Calculated properties

trigonal In$_6$PAs$_5$ (No. 156) by DFT (LDA) => lowest zone-center optical phonon frequency (negative if imaginary) 27.94 cm⁻¹
chalcopyrite CuInS2 (I-42d), +1.5% uniaxial strain along [110] by WC => cell volume per atom 21.3 Å^3/atom; vs measured: unstrained CuInS2 (I-42d): volume 21.22 Å³/atom (diffraction)
orthorhombic Y$_2$TaNbO$_8$ (No. 21), under uniaxial strain of +2.4% in the [001] direction, other dimensions fixed by DFT (PBE) (remark: doubtful) => electron effective mass m* 0.51 m_0
tetragonal RbLaSn$_2$O$_6$ (No. 123), +1.5% (100) biaxial strain, out-of-plane dimension fixed by DFT (PBEsol) => calculated band gap E$_g$ 0.97 eV